Calculated properties

crystal; space group; case; theory; remark; result; experimental value
CdOHF; P212121; -; r2SCAN+rVV10; -; theoretical band gap 2.5 eV; -
SnScS2Br; Pnma; -; the Wannier-Mott model (on r2SCAN's masses and permittivity); by the Wannier-Mott model; theoretical binding energy of the exciton that the optical gap counts 0.16 eV; -
Os3WZrY; P63mc; (11-22) surface; r2SCAN; -; surface energy 2.5 J/m²; -
Nb2Cd2O7; Ima2; -; r2SCAN; -; volume 13 Å³ per atom; Nb2Cd2O7 (Fd-3m): volume 12.67 Å³/atom (diffraction)